DFT results

hybrid DFT (HSE06) predicts that trirutile-type magnesium bismuthate has a calculated direct gap E_g^dir of 1.04 eV. Experimentally, it has a band gap of 1.8 eV (approximate, n-type conducting).

hybrid DFT (HSE06) predicts that BaMg2S3 (#12) has a calculated direct gap E_g^dir of 2.91 eV.

hybrid DFT (HSE06) predicts that CsDyW2O8 (P2/c) (remark: 4f levels left out) has a calculated direct gap E_g^dir of 5.34 eV and a calculated band gap with SOC of 5.26 eV.

hybrid DFT (HSE06) gives monoclinic disilver dimolybdate (#14) a calculated direct gap E_g^dir of 3.23 eV and a calculated band gap with SOC of 3.14 eV. Experiment gives Ag2Mo2O7 (P-1) a smallest direct gap of 2.71 eV (diffuse reflectance) and a band gap of 2.63 eV (diffuse reflectance).

hybrid DFT (HSE06) predicts that Ag24S8BrF7 (R3) has a calculated direct gap E_g^dir of 1.76 eV.

hybrid DFT (HSE06) gives SrYScTe4 (#62) a calculated direct gap E_g^dir of 1.27 eV, a calculated band gap with SOC of 1.06 eV, a density ρ of 5.32 g cm⁻³ and a signed distance to the hull of all other phases (positive above) of 3 meV/atom.

hybrid DFT (HSE06) gives ZnScGaO4 (#160) a calculated direct gap E_g^dir of 4.21 eV, a density ρ of 5.13 g cm⁻³ and a signed distance to the hull of all other phases (positive above) of 34 meV/atom.

hybrid DFT (HSE06) predicts that Mn2Ge3O8 (#12) has a calculated direct gap E_g^dir of 3.28 eV and a calculated band gap with SOC of 3.27 eV.

r2SCANh gives 1T-platinum disulphide a calculated direct gap E_g^dir of 2.05 eV, a calculated band gap with SOC of 1.94 eV, a density ρ of 6.94 g cm⁻³ and a signed distance to the hull of all other phases (positive above) of -60 meV/atom. In the lab, it shows a band gap of 0.95 eV and a density of 7.66 g/cm³ (hexagonal, powder).

hybrid DFT (HSE06) gives Ti3SnO8 (#10) a calculated direct gap E_g^dir of 3.50 eV, a calculated band gap with SOC of 3.50 eV, a density ρ of 5.04 g cm⁻³ and a signed distance to the hull of all other phases (positive above) of 39 meV/atom.

hybrid DFT (HSE06) predicts that wurtz-stannite Li2CdGeO4 has a calculated direct gap E_g^dir of 4.35 eV.

hybrid DFT (HSE06) gives cubic barium thorium oxide a calculated direct gap E_g^dir of 4.62 eV.

hybrid DFT (HSE06) gives scandium dioxide (#12) a calculated direct gap E_g^dir of 5.46 eV.

r2SCAN+rVV10 predicts that BaAg2GeS4 (I222) (no spin) has a calculated direct gap E_g^dir of 1.07 eV.

DFT (r2SCAN) gives cobaltous carbonate (#167) a calculated direct gap E_g^dir of 1.75 eV.

hybrid DFT (HSE06) predicts that SrMg2Bi2 (#164) has a calculated direct gap E_g^dir of 1.07 eV, a calculated band gap with SOC of 0.42 eV, a density ρ of 5.74 g cm⁻³ and a signed distance to the hull of all other phases (positive above) of -104 meV/atom.

hybrid DFT (HSE06) gives ZnBeTe2 (#122) a calculated direct gap E_g^dir of 2.86 eV and a calculated band gap with SOC of 2.49 eV.

hybrid DFT (HSE06) gives Cu2CdSiTe3S (Cm) a calculated direct gap E_g^dir of 1.34 eV.

hybrid DFT (HSE06) gives Ag2CdSnTeSe3 (Cm) a calculated direct gap E_g^dir of 0.58 eV and a calculated band gap with SOC of 0.50 eV.

hybrid DFT (HSE06) predicts that Cu2ZnSiSeS3 (Cm) has a calculated direct gap E_g^dir of 2.32 eV and a calculated band gap with SOC of 2.31 eV.

hybrid DFT (HSE06) gives barium zinc oxysulfide (#63) a calculated direct gap E_g^dir of 3.69 eV and a calculated band gap with SOC of 3.40 eV. Measurements on it find a band gap of 3.9 eV (powder, diffuse reflectance).

hybrid DFT (HSE06) gives Cu4HfTe4 (P-43m) a calculated direct gap E_g^dir of 2.33 eV and a calculated band gap with SOC of 2.05 eV.

hybrid DFT (HSE06) predicts that Gd5Y3O12 (#15) has a calculated direct gap E_g^dir of 5.37 eV.

hybrid DFT (HSE06) gives Bi4GeTe7 (#164) a calculated direct gap E_g^dir of 0.79 eV and a calculated band gap with SOC of 0.06 eV. Experimentally, it has a band gap of 0.21 eV (electrical resistivity).